DFT results

Q: What does HSE give for Cd2SrO3 (space group Immm) (using the SrZn2O3 cell parameters)?
A: The theoretical lowest direct bandgap is 2.737 eV.

Q: What does r²SCAN give for CaPbF4 (space group P4/mmm)?
A: The density is 5.827 g/cm3, the average nearest-neighbor distance is 2.423 Å, the a-axis length is 3.993 Å, the lattice parameter c is 5.777 Å and the ⟨d⟩ from the Pb site to its 8 NNs is 2.530 Å.

Task: estimate the GGA-PBEsol result for BeZnS2 (space group P-4m2) (+1.5% uniaxial strain along [001]).
Answer: volume 17 A^3/atom

Q: What does GGA-PBEsol give for Ca2SrBaP2O (space group I4mm) (ε_[001] = -1%, uniaxial)?
A: The volume is 24 A^3/atom.

Q: What does PET-OMAD-S (machine-learned potential) give for PdMo (space group Pmma)?
A: The Voigt–Reuss–Hill shear modulus is 104.3 GPa, the E_Hill is 274.5 GPa, the ν_H is 0.316, the v_L (polycrystal) is 5.824 km s⁻¹, the shear sound speed (polycrystalline) is 3.019 km s⁻¹ and the Debye temperature from elastic wave velocities is 410.8 K.

Q: What does r²SCAN give for W2RuCu (space group Cmmm) (remark: doubtful)?
A: The avg. Fermi velocity v_F is 4.945 10⁵ m/s.

Q: What does HSE give for Sc2S (space group P-3m1)?
A: The theoretical energy gap is 0.0 eV.

Q: What does DFT-LDA give for Al2GaP2N (space group Imm2)?
A: The E_f is -0.6 eV per atom.

Task: estimate the HSE result for MoCdSr2O6 (space group I4/m).
Answer: theoretical lowest direct bandgap 3.818 eV

Q: What does r2SCAN50+SOC give for Zn6Se5O (space group Pm)?
A: The volume is 21 A^3/atom.

Q: What does HSE give for GaIn3Sc4Sr4 (space group I4mm) (ε_[110] = +2%, uniaxial) (remark: without LO-TO splitting)?
A: The highest optical phonon frequency at Γ is 232 cm⁻¹.

Q: What does optB86b-vdW give for AlZn2AgSe4 (space group I-42m)?
A: The electron effective mass is 0.10 mₑ.

Q: What does r²SCAN give for SrCsF3 (space group R-3c)?
A: The ε(0) is 13.

In experiments on unstrained MgGeO3 (C2/c), the volume is 10.88 Å³/atom (293 K, diffraction).
Q: What does r2SCAN+D3(BJ)-ATM give for post-perovskite MgGeO3 (space group Cmcm) (ε_[010] = +2.25%, uniaxial)?
A: The volume is 9 A^3/atom.

Q: What does PET-OMat-S (machine-learned potential) give for Ga3CuAs2Te2 (space group P-4m2)?
A: The bulk modulus B is 53 GPa.

Task: estimate the MS1 result for InGa2BAs4 (space group Cm).
Answer: volume 22 A^3/atom